Computed values

DFT-r2SCAN run on ThRh2Si2 (I4/mmm), +2.4% biaxial strain in the (100) plane (remark: without LO-TO splitting) finished: maximum zone-center phonon frequency (no LO-TO splitting) = 357 1/cm
PET-MAD-S 1.6+D3(BJ) (machine-learned potential) run on MoWSe4 (P-6m2) (remark: without LO-TO splitting) finished: maximum zone-center phonon frequency (no LO-TO splitting) = 355 1/cm
PET-OMat-S (machine-learned potential) run on GeSiO4 (F-43m) (remark: without LO-TO splitting) finished: maximum zone-center phonon frequency (no LO-TO splitting) = 1129 1/cm
DFT-PBE run on InAl2N3 (Cmc21), ε_biax = -1.5% in the (001) plane (remark: without LO-TO splitting) finished: maximum zone-center phonon frequency (no LO-TO splitting) = 727 1/cm
PET-OMAD-S (machine-learned potential) run on Sn2Cd6Se7Te (Pm) (remark: without LO-TO splitting) finished: maximum zone-center phonon frequency (no LO-TO splitting) = 154 1/cm
SevenNet-l3i5 (machine-learned potential) run on CoMo2MnGe2 (P3m1) (remark: without LO-TO splitting) finished: maximum zone-center phonon frequency (no LO-TO splitting) = 237 1/cm
PET-OMat-S (machine-learned potential) run on GaAlPSb (R3m), +1.5% biaxial strain in the (10-10) plane (remark: without LO-TO splitting) finished: maximum zone-center phonon frequency (no LO-TO splitting) = 361 1/cm
SevenNet-0+D3(BJ) (machine-learned potential) run on LaSi2TaO8 (I-4m2), under 2.5 GPa (remark: without LO-TO splitting) finished: maximum zone-center phonon frequency (no LO-TO splitting) = 1049 1/cm
GFN1-xTB (tight binding) run on GeSi3 (R3m), ε_biax = -1.2% in the (0001) plane (remark: without LO-TO splitting) finished: maximum zone-center phonon frequency (no LO-TO splitting) = 461 1/cm; vs measured: Si0.75Ge0.25 (diamond-type random alloy, Fd-3m): highest zone-centre phonon 502 cm⁻¹ (film, 300 K, Raman scattering)
DFT-PBEsol run on antiperovskite CdCNi3 (Pm-3m) (remark: without LO-TO splitting) finished: maximum zone-center phonon frequency (no LO-TO splitting) = 553 1/cm
EAM (force field) run on PdPtCo2 (Pmmm) (remark: without LO-TO splitting) finished: maximum zone-center phonon frequency (no LO-TO splitting) = 256 1/cm
PET-OMat-S (machine-learned potential) run on PbF2 (Fm-3m) (remark: without LO-TO splitting) finished: maximum zone-center phonon frequency (no LO-TO splitting) = 237 1/cm; vs measured: highest zone-centre phonon 257 cm⁻¹ (300 K, Raman scattering)
DFT-PBEsol run on Cs2VPbCl6 (Fm-3m) (remark: without LO-TO splitting) finished: maximum zone-center phonon frequency (no LO-TO splitting) = 284 1/cm
GFN1-xTB (tight binding) run on MoW2NbSe8 (Pmm2) (remark: without LO-TO splitting) finished: maximum zone-center phonon frequency (no LO-TO splitting) = 301 1/cm
DFT-PBE run on wurtzite aluminum nitride, -2.4% (10-10) biaxial strain, out-of-plane dimension fixed (remark: without LO-TO splitting) finished: maximum zone-center phonon frequency (no LO-TO splitting) = 748 1/cm; vs measured: AlN (F-43m): highest zone-centre phonon 646 cm⁻¹ (film, infrared spectroscopic ellipsometry)
DFT-PBE run on NbTaNa2O6 (R3), ε_biax = +0.75% in the (0001) plane (remark: without LO-TO splitting) finished: maximum zone-center phonon frequency (no LO-TO splitting) = 759 1/cm
DFT (LDA) run on KScO2 (R-3m), +1.6% biaxial strain in the (0001) plane (remark: without LO-TO splitting) finished: maximum zone-center phonon frequency (no LO-TO splitting) = 525 1/cm
PET-OMAD-S (machine-learned potential) run on Al2Cu5Ag (R-3m) (remark: without LO-TO splitting) finished: maximum zone-center phonon frequency (no LO-TO splitting) = 275 1/cm
SevenNet-l3i5 (machine-learned potential) run on Ni3Pt2MoSi6 (P4mm) (remark: without LO-TO splitting) finished: maximum zone-center phonon frequency (no LO-TO splitting) = 445 1/cm
DFT (LDA) run on sodium hydrosulfide (P21/m), shear strain of +5.4% between the [001] and [010] directions (remark: without LO-TO splitting) finished: maximum zone-center phonon frequency (no LO-TO splitting) = 2377 1/cm
DFT-PBEsol run on In3P2Sb (I-4m2), under 4.5 GPa (remark: without LO-TO splitting) finished: maximum zone-center phonon frequency (no LO-TO splitting) = 328 1/cm; vs measured: In3P2Sb (alloy, F-43m): highest zone-centre phonon 295 cm⁻¹ (film, room-temperature Raman scattering)
DFT-PBE run on half-Heusler BiNiSc (F-43m), -2.4% (001) biaxial strain, out-of-plane dimension fixed (remark: without LO-TO splitting) finished: maximum zone-center phonon frequency (no LO-TO splitting) = 238 1/cm
DFT-PBE run on AlCu (Pmmn), +2.4% biaxial strain in the (010) plane (remark: without LO-TO splitting) finished: maximum zone-center phonon frequency (no LO-TO splitting) = 316 1/cm
SevenNet-0 (machine-learned potential) run on LaH2F (P6/mmm) (remark: without LO-TO splitting) finished: maximum zone-center phonon frequency (no LO-TO splitting) = 1177 1/cm
MACE-MPA-0 (machine-learned potential) run on α-germanium telluride (R3m) (remark: without LO-TO splitting) finished: maximum zone-center phonon frequency (no LO-TO splitting) = 140 1/cm; vs measured: highest zone-centre phonon 127 cm⁻¹ (rhombohedral ferroelectric, Raman scattering)
DFT-PBEsol run on TaB2 (P63/mmc) (remark: without LO-TO splitting) finished: maximum zone-center phonon frequency (no LO-TO splitting) = 895 1/cm
vdW-DF-cx run on SnCdO2 (P4mm) (remark: without LO-TO splitting) finished: maximum zone-center phonon frequency (no LO-TO splitting) = 466 1/cm
PBE+D4 run on GaBNAs (P-6m2) (remark: without LO-TO splitting) finished: maximum zone-center phonon frequency (no LO-TO splitting) = 916 1/cm
GFN1-xTB (tight binding) run on platinum disulfide (P-3m1) (remark: without LO-TO splitting) finished: maximum zone-center phonon frequency (no LO-TO splitting) = 262 1/cm; vs measured: PtS2 (P-3m1): highest zone-centre phonon 343 cm⁻¹ (film, Raman)
DFT-PBEsol run on TiSnPb2O6 (Fm-3m) (remark: without LO-TO splitting) finished: maximum zone-center phonon frequency (no LO-TO splitting) = 801 1/cm
PBE+D3(BJ) run on arsenic trisulfide (C2/m), using the As2Se3 cell parameters (remark: without LO-TO splitting) finished: maximum zone-center phonon frequency (no LO-TO splitting) = 343 1/cm
DFT (LDA) run on MoP (P63/mmc), +3% biaxial strain in the (0001) plane (remark: without LO-TO splitting) finished: maximum zone-center phonon frequency (no LO-TO splitting) = 450 1/cm; vs measured: unstrained MoP (P-6m2): highest zone-centre phonon 409 cm⁻¹ (single crystal, Raman at room temperature)